DFT results

spinel magnesium scandium sulfide / hybrid DFT (HSE06) / theoretical least direct gap 2.63 eV; vs experiment: band gap = 3.0 eV (powder, 300 K, optical)
thallium gallium selenide (space group I4/mcm) / DFT (r2SCAN) / energy of formation -0.7 eV/atom
FeCoAl2 (space group P4/mmm) / r²SCAN with spin-orbit coupling in second variation / orbital moment of the most magnetic atom in r2SCAN 0.048 μB
FeB-type manganese monoboride (space group Pnma), (110) slab / DFT (r2SCAN) / surface energy 2.8 J/m2
Co2Sn13 (space group P-1) / DFT (r2SCAN) / volume 26 Å³/atom
Mg2BN2Cl (space group C2/c) / DFT (r2SCAN) / shear modulus 28 GPa / Young's modulus 75 GPa
ThCr2Si2-type SrCo2Si2 (space group I4/mmm) / the RPA on a reaction (on r²SCAN's orbitals) / energy given off on taking up solid S by the RPA 4.62 eV per S atom
RhPdP (space group P4/nmm) / DFT (r2SCAN) / volume 14 Å³/atom